DFT-PBEsol gives orthorhombic PtCu5 (Cmmm, orthorhombic) a mean atomic volume of 12 A^3/atom. DFT-PBE gives Ba2PdHgO4 (P4/mmm) a calculated energy band gap of 0.0 eV. DFT-PBEsol gives orthorhombic PdNiGeSi (Pmn21, orthorhombic) ((001) in-plane biaxial strain of -1%) a lattice parameter a of 3.386 Å, a length of lattice vector b of 5.443 Å, a c lattice constant of 5.991 Å, a volumetric mass density of 7.996 g/cc, an avg. NN distance r_NN of 2.361 Å and a minimum first-shell coordination distance d_min of Ni of 2.398 Å. DFT-PBE predicts that K3CrF7 (P4/mbm) (spins alternating (100) planes) has a volumetric mass density of 2.758 g/cc and an avg. NN distance r_NN of 2.172 Å. DFT-PBE gives orthorhombic InAl3Sb2As2 (Amm2, orthorhombic) (in the GaAl3Sb2As2 lattice) a calculated lowest direct bandgap of 0.391 eV. MACE-MPA-0+D3(BJ) (machine-learned potential) gives Sn4S5Se3 (P3m1) (+2.4% biaxial strain in the (0001) plane) a mean atomic volume of 24 A^3/atom. rev-vdW-DF2 predicts that hexagonal WMoS4 (P-6m2, hexagonal) has a volumetric mass density of 6.291 g/cc, an avg. NN distance r_NN of 2.413 Å, a lattice parameter a of 3.170 Å, a c lattice constant of 12.38 Å and a mean distance d_avg of the 3 nearest atoms from the S site of 2.413 Å. WC gives tetragonal Zn2TeSe (P-4m2, tetragonal) a calculated energy band gap of 0.7 eV. When ZnSe0.5Te0.5 (alloy, F-43m) is measured, the band gap is 2.12 eV. EAM (force field) gives orthorhombic CoPtNi2 (Pmmm, orthorhombic) a mean atomic volume of 12 A^3/atom. DFT-PBEsol predicts that orthorhombic ruthenium diselenide (Pnnm, orthorhombic) (-2.4% strain applied along the [010] axis) has an energy relative to the unstrained structure of 10.38 meV/atom and a σ (uniaxial, tension positive) of -7.674 GPa. DFT-PBEsol gives L12 Ni3Fe (Pm-3m) (+0.8% biaxial strain in the (110) plane) a magnetic moment of 1.2 μB per atom. In the lab, unstrained Fe0.25Ni0.75 (Pm-3m) shows a saturation moment per atom of 1.22 μB (single crystal, 300 K, atomically ordered, volume magnetization). PBEsol+D3(BJ) gives tetragonal tin(II) oxide a mean atomic volume of 16 A^3/atom. In the lab, it shows a volume of 17.46 Å³/atom (diffraction).